Computed values

crystal, symmetry, system, functional, E_form [eV atom⁻¹], lab value
tetragonal ZrGeSb, No. 129, -, r²SCAN, -0.7, -
tetragonal GaMg₂LiS₄, No. 121, -, r2SCAN+rVV10, -1.4, -
cubic Ga₂₆WAs₂₇, No. 216, -, r²SCAN, -0.4, -
orthorhombic Al₉Pd₃Tb₂, No. 63, -, r²SCAN, -0.7, -
orthorhombic TaTe₅, No. 63, -, r2SCAN+D4, -0.2, -
rhombohedral Co₄ThLa, No. 160, -, r²SCAN, 0.0, -
NdVO4, I41/amd, -, r2SCAN+rVV10, -3.3, -
cubic CrSi₂₈C₃, No. 217, -, B3LYP, 0.2, -
magnesite (magnesium carbonate), -, -, HSE, -2.1, formation enthalpy -1112.9 kJ/mol (298 K)
HfPt2, Cmcm, -, r2SCAN+rVV10, -1.1, -
tetragonal Ga₃Rb, No. 119, -, r2SCAN+rVV10, -0.2, -
monoclinic Rh₂PaY, No. 11, -, r²SCAN, -0.9, -
orthorhombic SnAg₂SeS₂, No. 44, -, r2SCAN+rVV10, -0.3, -
V54B, P4/mmm, no spin, r²SCAN, 0.0, -
monoclinic Cu₂YTe₃, No. 12, -, HSE, -0.7, -
PrRhO3, Pnma, -, r²SCAN, -2.3, "formation enthalpy -1176 kJ/mol (extrapolated from measurements at 875 to 1,325 K, at 298 K, from a solid-state electrochemical cell)"
trigonal barium metatantalate (BaTa₂O₆), No. 162, -, r2SCAN+rVV10, -3.3, -
monoclinic AuAg₂CsTe₂, No. 12, -, r2SCAN+rVV10, -0.4, -
monoclinic ZnPt₁₀Mn₄Ge, No. 10, -, r²SCAN, -0.6, -
rhombohedral Rh₄Hf₃, No. 148, -, r²SCAN, -1.0, -
cubic Ni₇Mn, No. 225, -, GGA-PBEsol, 0.0, -
Ca2SnS4, Cmmm, -, r²SCAN, -1.6, -
orthorhombic silver niobate (AgNbO₃), No. 63, -, r2SCAN+rVV10, -2.1, -
hexagonal In₃Ir₂Zr₃, No. 189, -, r²SCAN, -0.7, -
TaNbW2B4, Pmm2, -, r²SCAN, -0.6, -
hexagonal In₃AuPd₅, No. 193, -, r²SCAN, -0.5, -
tetragonal Al₄Nb₂Tb, No. 139, -, r²SCAN, -0.5, -
tetragonal CuPd₂Ca, No. 139, -, r²SCAN, -0.4, -
CsCl-type CdY, -, -, r²SCAN, -0.4, -
rhombohedral Al₂VTi₄CN₂, No. 160, -, r²SCAN, -1.2, -
Lu3Pd2Ga9, Immm, -, r²SCAN, -0.6, -
triclinic Au₁₃Pt₂, No. 2, -, r²SCAN, 0.0, -